r2SCAN gives CaIr2P2 in P3221 a volume of 18 Å³/atom. Experimentally, it has a volume of 17.74 Å³/atom (diffraction).

r2SCAN predicts that LiBeAs in P4/nmm has an electron-phonon coupling λ with 0.05 holes per atom in r2SCAN of 0.434, a logarithmic mean energy of the phonons that couple with 0.05 holes per atom in r2SCAN of 26.0 meV, a superconducting temperature by anisotropic theory with 0.05 holes per atom in r2SCAN of 1.6 K and a superconducting temperature with 0.05 holes per atom in r2SCAN of 1.5 K.

an independent-particle absorption spectrum (r2SCAN+rVV10, shifted to G0W0's gap) predicts that chalcopyrite magnesium silicon arsenide (remark: 0.82 eV above the gap) has a photon energy at which absorption reaches 1 per μm of 2.92 eV.

G₀W₀@r2SCAN gives monoclinic Ti3SnO8 in P2 a complexity factor of the holes by G0W0 of 1.8, a hole mass by G0W0, in the lightest direction of 1.34 mₑ, a hole mass by G0W0, in the heaviest direction of 5.84 mₑ, an assured complexity factor of the holes by G0W0 of 1.7 and an assured density-of-states mass of the holes by G0W0 of 3.13 mₑ.

r2SCAN+U predicts that pseudobrookite-type cobalt dititanate has a largest atomic moment of 2.54 μB, a magnetisation of 0.00 T and a lead of parallel spins over the best other order of -12 meV per magnetic atom.

Boltzmann equation in r2SCAN+rVV10 gives triclinic In5SnSb3Te in P1 a share of the lattice thermal conductivity that is tunnelling between modes at 300 K by the Boltzmann equation in r2SCAN of 1.87 % and a mean width of the phonons, as a share of their frequency, at 300 K by the Boltzmann equation in r2SCAN of 1.42 %.

r2SCAN predicts that orthorhombic Ca3Ag6In5 in Immm has a density of 6.91 g/cm³, an energy above competing phases of 18 meV/atom, a cohesive energy of 2.87 eV/atom and a states at Fermi level of 0.41 per eV per atom.

r2SCAN predicts that rock salt lanthanum phosphide has a formation energy of -1.8 eV/atom. In the lab, it shows a formation enthalpy of -72.2 kcal/mol (NaCl type).

r2SCAN+U gives trigonal Na3Co2AlO6 in P-3m1 a bulk modulus of 156 GPa.

isotropic Eliashberg theory in r2SCAN gives rhombohedral Th2AsTe in R-3m a superconducting temperature by isotropic Eliashberg theory in r2SCAN of 0.3 K.

r2SCAN gives cubic Ac4Ir6O19 in I23 a formation energy of -1.9 eV/atom.

r2SCAN gives orthorhombic AgGeON(010) in Pmc21 an ionization energy of 5.3 eV.

r2SCAN+rVV10 gives the (001) surface of Pd5AlI2 in I4/mmm a work function of 4.7 eV.

r2SCAN gives BiMgF6 in R-3 a volume of 14 Å³/atom.

r2SCAN predicts that triclinic Rb2Li2GeO4 in P-1 has a volume of 15 Å³/atom.

r2SCAN+rVV10 gives La3SiSb in Pnma a volume of 32 Å³/atom.